DFT results

At the DFT (LDA) level, orthorhombic Au4Ag3 (space group Immm, no. 71) shows a density of states within about 0.2 eV of the Fermi level of 0.239 states/eV per atom.

According to rev-vdW-DF2, monoclinic TaNbMo2S7Se (space group Cm, no. 8) has a volume of 18.9 Å³/atom.

According to DFT (LDA), L12 YTl3 has a calculated band gap of 0.00 eV. In experiments on it, the band gap is 0 eV (L1_2, a metal, no gap).

At the hybrid DFT (HSE06) level, the (1 0 0) surface plane of orthorhombic MgZn4S4Se (space group Imm2, no. 44) (5.8 Å film) shows a mean distance to the nearest neighbour of 2.324 Å, a distance between the film's outermost nuclei of 4.307 Å and a shortest distance between two atoms of 2.275 Å.

At the hybrid DFT (HSE06) level, orthorhombic TlCuZrSe3 (space group Cmcm, no. 63) shows a calculated band gap of 1.06 eV.

At the hybrid DFT (HSE06) level, a Pb substitutional on In (Pb_{In}) (site 2 of 3) in monoclinic ordered In0.5Ga0.5N (space group Pm, no. 6) (1 in 6) shows a calculated widest gap near the Fermi level of 0.618 eV and a calculated gap between filled and empty levels of 0.000 eV. Measurements on In0.5Ga0.5N (alloy, wurtzite, P63mc) find a band gap of 1.75 eV (film, 295 K, optical absorption).

At the SG4 level, a (001) film of Ca4LaSe5 (about 15 Å thick ({100} on the underlying cubic axes), with Zn for the outermost Ca) (remark: doubtful) shows a work function of 5.16 eV.

According to vdW-DF3-opt2, tetragonal Sb2H8IBr (space group P4mm, no. 99) has a formation energy of 0.07 eV/atom.